Q: What does HSEsol give for N substituting for O (site 2 of 3) in Sr2Sb2O7 (Imma) (1 in 28)?
A: The theoretical widest gap near the Fermi level is 2.272 eV, the theoretical gap between filled and empty levels is 2.272 eV, the net spin moment of the cell is 1 μB and the largest spin moment on one atom is 0.592 μB.
Measurements on undoped Sr2Sb2O7 (Imma) find a band gap of 3.86 eV (powder, UV-vis diffuse reflectance).

Q: What does HSE06 give for the (110) surface of PdTl2F6 (palladium thallium fluoride) (Fm-3m) (12.1 Å film)?
A: The surface energy is 0.10 J/m².

Task: estimate the EV93 result for the (100) surface of Sr-Ca-Ag compound SrCaAg (I4mm) (3.8 Å film) (remark: doubtful: the cells may differ in a second way, such as a distortion that only some of them made, so their differences needn't come from the stated change).
Answer: work function 2.83 eV

Task: estimate the HSE06 result for the Zr-Ti-Ir compound Zr3Ti2Ir3 (P63/mcm).
Answer: density of states within about 0.4 eV of the Fermi level 0.772 states/eV per atom

Q: What does r2SCAN+rVV10 give for a palladium dopant on a lead site in rock-salt PbSe (1 in 16)?
A: The theoretical gap between filled and empty levels is 0.000 eV.

Q: What does HSE06+D3(BJ) give for Be2H3BO5 (P1)?
A: The theoretical band gap is 7.48 eV.

Q: What does HSE06 give for the (110) surface of Ba-Zn-Ga compound Ba8ZnGa2 (C2/m) (5.5 Å film)?
A: The theoretical band gap is 0.00 eV.

Task: estimate the PBEsol result for Cd3HgS2Te2 (P3m1).
Answer: lowest optical phonon at the zone centre (negative if imaginary) 18.94 cm⁻¹

Task: estimate the r2SCAN result for the (11-20) surface of Co-Pd-Ni compound Co3Pd2Ni3 (R3m) (5.1 Å film).
Answer: magnetic moment 1.14 μB per atom

Q: What does r2SCAN give for the (110) surface of Y-Ir-Ag compound Y4IrAg3 (P4/mmm) (9.9 Å film)?
A: The work function is 3.31 eV.

Task: estimate the SevenNet-l3i5 (machine-learned potential) result for the Cu-Zn-Al compound Cu2ZnAl2 (Pmmn).
Answer: bulk modulus 105 GPa

Task: estimate the r2SCAN result for the (100) surface of Y4AsTe3 (I4/mmm) (6.0 Å film).
Answer: surface energy 0.41 J/m²